Simulation summary

PET-MAD-S 1.6 (machine-learned potential) predicts that monoclinic PbSi₂ in P2/m (remark: metallic, and in good metals electrons carry most of the heat; the lattice part leaves out scattering by electrons, so may be too high) has a mean phonon thermal conductivity κ_ph at a temperature of 300 K of 7.399 W/m·K and a Tr(κ_L)/3 at room temperature with zero isotopic mass variance of 7.541 W/m·K.
r²SCAN predicts that CsLiCdS2 in I-4m2 has a mean phonon thermal conductivity κ_ph at a temperature of 300 K of 1.468 W/m·K, a κ_L perpendicular to c at room temperature of 1.753 W/m·K, a c-axis κ_lat at room temperature of 0.898 W/m·K and a Tr(κ_L)/3 at room temperature with zero isotopic mass variance of 1.479 W/m·K.
GGA-PBEsol predicts that Mg2Zn3O5 in I4/mmm (+3% biaxial strain in the (001) plane) (remark: doubtful: two programs disagree under PBEsol) has a mean phonon thermal conductivity κ_ph at a temperature of 300 K of 7.137 W/m·K, a κ_L perpendicular to c at room temperature of 7.172 W/m·K and a Tr(κ_L)/3 at room temperature with zero isotopic mass variance of 7.184 W/m·K.
PET-OMAD-S (machine-learned potential) predicts that Sr2PbO4-type cadmium orthostannate has a mean phonon thermal conductivity κ_ph at a temperature of 300 K of 5.700 W/m·K and a Tr(κ_L)/3 at room temperature with zero isotopic mass variance of 5.756 W/m·K.
r²SCAN predicts that orthorhombic tantala in Pmmn has a mean phonon thermal conductivity κ_ph at a temperature of 300 K of 12.46 W/m·K and a Tr(κ_L)/3 at room temperature with zero isotopic mass variance of 12.47 W/m·K. When Ta2O5 (phase not stated) is measured, the thermal conductivity is 0.2 W/(m K) (thin film coating, photothermal displacement).
PET-OMat-S (machine-learned potential) gives Zn3S2Te in I-4m2 (-1% uniaxial strain along [001]) a mean phonon thermal conductivity κ_ph at a temperature of 300 K of 8.891 W/m·K, a κ_L perpendicular to c at room temperature of 10.15 W/m·K and a Tr(κ_L)/3 at room temperature with zero isotopic mass variance of 9.231 W/m·K.
PET-OMat-S (machine-learned potential) gives rhombohedral ordered SrS₀.₅Se₀.₅ in R-3m a mean phonon thermal conductivity κ_ph at a temperature of 300 K of 5.376 W/m·K, a κ_L perpendicular to c at room temperature of 5.191 W/m·K, a c-axis κ_lat at room temperature of 5.747 W/m·K and a Tr(κ_L)/3 at room temperature with zero isotopic mass variance of 5.466 W/m·K.
r²SCAN gives CdZnO2 in R3m (remark: doubtful) a mean phonon thermal conductivity κ_ph at a temperature of 300 K of 6.879 W/m·K, a c-axis κ_lat at room temperature of 4.074 W/m·K and a Tr(κ_L)/3 at room temperature with zero isotopic mass variance of 7.072 W/m·K.
PET-OMAD-S (machine-learned potential) gives half-Heusler LuNiSb in F-43m (at 8 GPa) a mean phonon thermal conductivity κ_ph at a temperature of 300 K of 12.79 W/m·K and a Tr(κ_L)/3 at room temperature with zero isotopic mass variance of 12.88 W/m·K. Experimentally, LuNiSb (F-43m) at ambient pressure has a thermal conductivity of 5.9 W/(m K) (polycrystal, 300 K, less the electrons' part, laser flash).
GGA-PBEsol gives cubic ordered Si₀.₂₅Ge₀.₇₅C in P-43m a mean phonon thermal conductivity κ_ph at a temperature of 300 K of 174.1 W/m·K.
PET-OMAD-S+D3(BJ) (machine-learned potential) predicts that MgZn2O3 in P3m1 (at 10 GPa) has a mean phonon thermal conductivity κ_ph at a temperature of 300 K of 23.40 W/m·K, a κ_L perpendicular to c at room temperature of 26.45 W/m·K, a c-axis κ_lat at room temperature of 17.32 W/m·K and a Tr(κ_L)/3 at room temperature with zero isotopic mass variance of 24.73 W/m·K.
r²SCAN predicts that cubic potassium trifluorozincate has a mean phonon thermal conductivity κ_ph at a temperature of 300 K of 3.444 W/m·K and a Tr(κ_L)/3 at room temperature with zero isotopic mass variance of 3.456 W/m·K. As measured, KZnF3 (Pm-3m) has a thermal conductivity of 5.5 W/(m K) (295 K).
GGA-PBEsol gives LiYSe2 in R-3m (remark: doubtful) a mean phonon thermal conductivity κ_ph at a temperature of 300 K of 2.413 W/m·K, a κ_L perpendicular to c at room temperature of 3.010 W/m·K and a Tr(κ_L)/3 at room temperature with zero isotopic mass variance of 2.446 W/m·K.
GGA-PBEsol predicts that cubic MgSc₂O₄ in Fd-3m has a mean phonon thermal conductivity κ_ph at a temperature of 300 K of 21.58 W/m·K and a Tr(κ_L)/3 at room temperature with zero isotopic mass variance of 21.73 W/m·K.
r²SCAN gives MgZnTe2 in P-4m2 (-1.2% uniaxial strain along [001]) a mean phonon thermal conductivity κ_ph at a temperature of 300 K of 12.35 W/m·K, a κ_L perpendicular to c at room temperature of 12.92 W/m·K, a c-axis κ_lat at room temperature of 11.20 W/m·K and a Tr(κ_L)/3 at room temperature with zero isotopic mass variance of 12.85 W/m·K.
PET-MAD-S 1.6 (machine-learned potential) predicts that cubic ordered Mg₀.₂₅Cd₀.₇₅Te in P-43m has a mean phonon thermal conductivity κ_ph at a temperature of 300 K of 4.737 W/m·K and a Tr(κ_L)/3 at room temperature with zero isotopic mass variance of 4.809 W/m·K.